C7H13O8N (P1): theory against experiment

### Volume
| source | value | notes |
|---|---|---|
| r2SCAN+rVV10 | 8.42 Å³/atom | calculated |
| lab | 8.84 Å³/atom | 293 K, diffraction |